First-principles data

Crystal & Space group & System & Theory & Remark & Result & observed \\
\hline
wurtzite InP & P63mc & (10-10) surface, 3.6 Å film & HSE06@PBE & - & electron affinity (EA) 3.40 eV & InP (F-43m): electron affinity = 4.4 eV (300 K) \\
CuSrSb & P6$_3$/mmc & point defect $\mathrm{Cu_{Sb}}^{0}$, 24-atom simulation cell, with respect to the elemental phases & PET-MAD-S 1.6 (machine-learned potential) & - & formation energy E$_f$ 3.18 eV & - \\
Hf$_2$ZnMgO$_6$ & R3 & point defect $\mathrm{V_{Hf}}^{0}$ (site 2 of 2), periodic cell with 40 atoms & MS2 & - & theoretical largest gap near E$_F$ 4.347 eV; theoretical E$_{gap}$ (HOMO-LUMO) 0.060 eV & - \\
BaSrMn2O6 & P-6m2 & - & r2SCAN & not the ground state; doubtful: it includes the strain energy of another functional's geometry & excess enthalpy over a mechanical mixture of P63/mmc BaMnO$_3$ and P63/mmc SrMnO$_3$ 12.99 meV atom⁻¹ & - \\
O3-MoLiO$_2$ & - & (11-20) facet, 6.9 Å slab & PET-MAD-S 1.6 (machine-learned potential) & - & E$_{surf}$ 1.68 J/m² & - \\
chalcopyrite MgSiN$_2$ & - & (110) facet, 9.8 Å slab & PET-MAD-S 1.6 (machine-learned potential) & - & E$_{surf}$ 2.20 J/m² & - \\
ZnSnMg$_2$O$_4$ & P4/mmm & - & PBEsol & doubtful: the cell and its end members may not have kept one structure & excess enthalpy over a mechanical mixture of Pm-3m Mg$_3$ZnO$_4$ and Pm-3m Sn$_3$ZnO$_4$ 189.0 meV atom⁻¹ & - \\
Ca$_2$Si$_3$C & R32 & point defect $\mathrm{B_{C}}$, 1/4 substitution & PBEsol & - & DOS near E$_F$ (about ±0.4 eV) 0.262 states/eV per atom & - \\
wurtzite MgTe & - & point defect $\mathrm{V_{Mg}}^{0}$, Te-rich environment, 36 atoms per supercell & PBE+D3(BJ) & doubtful: it includes the strain energy of another functional's geometry & formation energy E$_f$ 2.60 eV & - \\
IrRu & P-6m2 & (11-20) facet, 9.6 Å slab & rVV10 & - & DOS near E$_F$ (about ±0.2 eV) 1.415 states/eV per atom & - \\
Sc2InY3Al6N12 & P31m & - & SCAN & - & harmonic mean of the directional hole effective masses 1.123 mₑ & - \\
MoGeSi & I4mm & - & PET-OMat-S (machine-learned potential) & without LO-TO splitting & top zone-centre optical mode 336 cm^-1 & - \\
Sn$_2$ZrS$_6$ & C2/m & - & r2SCAN+D3(BJ) & - & electron effective mass 0.82 mₑ & - \\
CoFe$_3$ & Cmmm & (010) facet, 5.9 Å slab & MACE-MPA-0 (machine-learned potential) & - & E$_{surf}$ 2.42 J/m² & - \\
Ga$_5$InAs$_6$ & P31m & (10-10) facet, 12.1 Å slab & PBEsol & - & mean NN distance 2.446 angstrom; separation of the film's two opposite outermost atomic planes 10.90 angstrom; closest atom–atom distance 2.396 angstrom & - \\
TaN & - & (10-10) surface slab, ca. 8 Å thick, outermost tantalum exchanged for niobium & PBEsol & - & mean NN distance 2.077 angstrom; separation of the outermost nuclei along the surface normal 5.598 angstrom; distance from a substituted site to the nearest host atom in the film 2.060 angstrom & - \\
Ga$_3$PSb$_2$ & P3m1 & point defect $\mathrm{P_{Ga}}^{0}$ (site 1 of 6), 36-atom simulation cell, with respect to the elemental phases & PBE & - & formation energy E$_f$ 1.58 eV & - \\
AgPb & - & (110) film, about 13 Å thick & PBE & - & workfunction 3.91 eV & - \\
Hf$_5$Te$_4$ & I4/m & - & PBE & - & DOS near E$_F$ (about ±0.2 eV) 0.546 states/eV per atom & - \\
MoTaS$_4$ & P-6m2 & point defect $\mathrm{V_{Mo}}^{0}$, periodic cell with 24 atoms & optB88-vdW & doubtful & DOS near E$_F$ (about ±0.4 eV) 0.688 states/eV per atom & - \\
Zr2SnGeO8 & I-42m & - & MACE-MPA-0 (machine-learned potential) & - & VRH shear modulus G 66.62 GPa; isotropic Young's modulus in the Voigt–Reuss–Hill (VRH) scheme 180.3 GPa; elastic stiffness coefficient c$_{11}$ 366.3 GPa; elastic stiffness coefficient c$_{12}$ 153.1 GPa; elastic stiffness coefficient c$_{13}$ 126.8 GPa; elastic stiffness coefficient c$_{33}$ 311.0 GPa & - \\
Li2Sr2CTe & Pmn21 & neutral Li vacancy (11-fold site), 24-atom cell, from the pure elements & PBEsol & - & formation energy E$_f$ 1.18 eV & - \\
WNbSe$_4$ & P-6m2 & point defect $\mathrm{In_{W}}$, 1/4 substitution & PET-OMat-S (machine-learned potential) & doubtful: it includes the strain energy of another functional's geometry & energy of substitution 3.04 eV & - \\
InTe & I4/mcm & - & LDA & - & mean atomic volume 29.7 A^3/atom & InTe (Fm-3m): volume = 29.22 Å³/atom (diffraction) \\
ScZrCu2 & P4/mmm & (110) surface, 6.8 Å film & MACE-MPA-0 (machine-learned potential) & - & E$_{surf}$ 1.32 J/m² & - \\
LuYB$_4$C$_4$ & P4/m & point defect $\mathrm{V_{C}}^{0}$, 40-atom simulation cell, with respect to the elemental phases & r2SCAN+rVV10 & doubtful: it includes the strain energy of another functional's geometry & formation energy E$_f$ 3.58 eV & - \\
beta-Ge$_3$N$_4$ & - & (0001) facet, 7.7 Å slab & r2SCAN & doubtful: it includes the strain energy of another functional's geometry & E$_{surf}$ 2.28 J/m² & - \\
NbTa$_2$C$_3$ & I4/mmm & point defect $\mathrm{O_{i}}^{0}$, periodic cell with 30 atoms & PBEsol & - & maximum change in position of a host atom 0.319 angstrom & - \\
Rh$_3$W & P6$_3$/mmc & (0001) facet, 10.8 Å slab & BLYP & - & theoretical energy band gap 0.00 eV & - \\
Zr$_2$S$_2$SeTe & Pm & - & r2SCAN+D3(BJ)-ATM & - & theoretical energy band gap 0.19 eV & - \\
ZnMg$_2$O$_3$ & P-3m1 & (10-10) facet, 7.7 Å slab & PBEsol & - & workfunction 4.06 eV & - \\
L12 PdFe$_3$ & - & (111) facet, 4.2 Å slab & PBEsol & - & DOS near E$_F$ (about ±0.2 eV) 1.300 states/eV per atom; spin polarization around the Fermi energy -78.38 %; maximum atom-resolved spin moment 2.695 μB & - \\